Calculations on CoIrY2 [P4/mmm] with PBEsol yield a heat of formation of -0.5 eV/atom.
With MACE-MPA-0 (machine-learned potential), we obtain for Ga3AuO6 [P-1] a heat of formation of -1.5 eV/atom.
With r2SCAN, we obtain for Ti3Zr3CN2 [P31m] a heat of formation of -1.1 eV/atom.
Calculations on Ir2PtAl3 [Cmmm] with r²SCAN+rVV10 yield a heat of formation of -1.0 eV/atom.
With HSE06, we obtain for beta-IrTi [Pm-3m] (remark: doubtful: it includes the strain energy of another functional's geometry) a heat of formation of -0.9 eV/atom.
With MS-PBEl, we obtain for LaCo3CuC [P6/mmm] (remark: doubtful: it includes the strain energy of another functional's geometry) a heat of formation of -0.1 eV/atom.
Calculations on ZrTe2 [R-3m] with r2SCAN (remark: doubtful: it includes the strain energy of another functional's geometry) yield a heat of formation of -1.1 eV/atom. In experiments on ZrTe2 (P-3m1), the formation enthalpy is -294.1 kJ/mol (powder, 298.15 K, fluorine combustion calorimetry).
Calculations on ordered Ga0.5Sc0.5N [P-3m1] with rev-vdW-DF2 yield a heat of formation of -1.1 eV/atom.